Computed values

Formula; Space group; System; Functional; Remark; Result; observed
zinc-blende HgTe(110) surface; -; 11.5 Å film; DFT-PBE; doubtful: it includes the strain energy of another functional's geometry; surface energy per unit area 0.1 J/m²; -
Ta3NbSi4C8; I-4m2, no. 119; -; PET-OMat-S (machine-learned potential); -; mean atomic volume 12 A^3/atom; -
hexagonal Gd2O3; P-3m1; (0001) surface, 17.5 Å film; PET-OMat-S (machine-learned potential); -; surface energy per unit area 0.7 J/m²; -
ZnMn2O4; I41/amd, no. 141; -; DFT-PBEsol; not the ground state; "unit-cell edge length a 5.688 Å; cell parameter along the c axis 9.289 Å"; a = 8.087 Å (tetragonally distorted spinel)
Al5In3P3As2Sb3; Pm, no. 6; -; mBJ; -; me* 0.16 m0; -
Sn4Si4C5Ge3; Pm, no. 6; boron atom occupying a carbon lattice site (B_C) (next to 2 Si and 2 Sn), 1 in 10; DFT-PBEsol; -; density of states within about 0.4 eV of the Fermi energy 0.118 states/eV per atom; -
Co2GaAl; -; film, in (110) orientation,, about 8 Å thick, with Sn for the outermost Al; DFT-PBE; -; density of states within about 0.2 eV of the Fermi energy 0.556 states/eV per atom; -
W2TiVS5Te3; Cm, no. 8; -; DFT (LDA); doubtful: it includes the strain energy of another functional's geometry; mixing energy relative to W2V2S5Te3 and W2Ti2S5Te3 in the Cm structure 4.217 meV per atom; -
delta′-NbN; P63/mmc, no. 194; -; DFT-PBE; -; "density of states within about 0.2 eV of the Fermi energy 0.201 states/eV per atom; Fermi velocity averaged over the Fermi surface 4.733 10⁵ m/s"; -
KTlO; C2/m, no. 12; -; DFT-r2SCAN; -; "average high-frequency dielectric constant 4.619; polarization-averaged long-wavelength refractive index 2.149"; -
In3AlN4; Pm; -; PET-OMAD-S (machine-learned potential); -; mean atomic volume 14 A^3/atom; -
Fe5ZnO8; F-43m; neutral Fe vacancy (6-fold site), 28-atom cell, from the pure elements; DFT-PBEsol; doubtful; E_form 1.7 eV; -
CoAgCu2; P3m1, no. 156; iron atom occupying a cobalt lattice site (Fe_Co), 25% Fe; DFT-PBEsol; -; "density of states within about 0.4 eV of the Fermi energy 0.679 states/eV per atom; degree of spin polarisation around EF -49.53 %; total spin magnetic moment of the cell 7.845 Bohr magnetons; maximum site-projected spin moment 2.809 Bohr magnetons"; -
CoCu; C2/m, no. 12; -; vdW-DF-cx; -; "density of states within about 0.2 eV of the Fermi energy 0.957 states/eV per atom; degree of spin polarisation around EF -62.31 %; maximum site-projected spin moment 1.599 Bohr magnetons"; -
BaPtSi3; I4mm; -; DFT-PBEsol; -; mean atomic volume 19 A^3/atom; -
TaWMo2; Fm-3m, no. 225; hafnium atom occupying a molybdenum lattice site (Hf_Mo), 1 in 16; DFT-PBEsol; -; substitution energy 0.5 eV; -
InGaAlAs3; -; (100) film, about 8 Å thick ({100} on the underlying tetragonal axes), with Sb for the outermost As; HSE06@PBE; -; VBM depth below vacuum 4.6 eV; -
NaBiSe2(11-20) surface; R3m, no. 160; 4.9 Å film; PET-OMat-S (machine-learned potential); -; surface energy per unit area 0.2 J/m²; -
Ti3SiC4; P-43m, no. 215; -; DFT-PBEsol; doubtful: the k-mesh, or the interpolation on it, may be too coarse; static relative permittivity 25; -
Ga2NAs; P3m1, no. 156; neutral nitrogen vacancy defect (v_N) (site 2 of 2), 32-atom cell; DFT-HSE06; doubtful; "total spin magnetic moment of the cell 0.008 Bohr magnetons; maximum site-projected spin moment 0.001 Bohr magnetons"; -
Li4ICl3; Pm-3m; -; rSCAN; doubtful: it includes the strain energy of another functional's geometry; formation energy from the elements -1.8 eV atom⁻¹; -
LiAc4HgGe2; R-3m, no. 166; barium atom occupying an actinium lattice site (Ba_Ac) (8-fold site), 25% Ba; SCAN; -; density of states within about 0.4 eV of the Fermi energy 0.721 states/eV per atom; -
rock-salt PbSe; -; arsenic atom occupying a selenium lattice site (As_Se), 1 in 16; DFT-PBE; -; theoretical gap between the highest occupied and lowest unoccupied levels 0.000 eV; -
anti-CdI2-type Ag2F; -; -; DFT-r2SCAN; -; density of states within about 0.4 eV of the Fermi energy 0.113 states/eV per atom; -
CrAsBr; R3m; neutral As-on-Br antisite (site 1 of 2), 24-atom cell, from the pure elements; DFT-PBEsol; -; E_form 1.7 eV; -
zinc-blende GaSb; F-43m, no. 216; -; PBE+D3(BJ); doubtful: it includes the strain energy of another functional's geometry; formation energy from the elements -0.1 eV atom⁻¹; formation enthalpy = -45.91 kJ/mol, or -0.2379 eV/atom (298 K, tin solution calorimetry)
K6Si2O7; P21/c, no. 14; neutral potassium vacancy defect (v_K) (site 1 of 3), 30-atom cell; DFT-PBE; doubtful; total spin magnetic moment of the cell 1 Bohr magnetons; -
ilmenite NiTiO3; R-3, no. 148; neutral oxygen vacancy defect (v_O), 40-atom cell; DFT-PBEsol; not the ground state; "total spin magnetic moment of the cell 14 Bohr magnetons; maximum site-projected spin moment 1.446 Bohr magnetons"; -
ZrTi4N5; I4/m, no. 87; -; PET-OMAD-S (machine-learned potential); without LO-TO splitting; ω_max(Γ) 628 1/cm; -
InSbTe3; R3m; -; PBE+D3(BJ); -; "unit-cell edge length a 4.276 Å; cell parameter along the c axis 29.17 Å"; -
TiVO4; Cmmm, no. 65; neutral titanium vacancy defect (Va_Ti), 24-atom cell; DFT-PBE; -; "total spin magnetic moment of the cell 0.000 Bohr magnetons; maximum site-projected spin moment 0.000 Bohr magnetons"; -
Mn3Co3S2O4; C2/m, no. 12; -; DFT-r2SCAN; -; magnetic moment per atom 1.2 Bohr magnetons per atom; -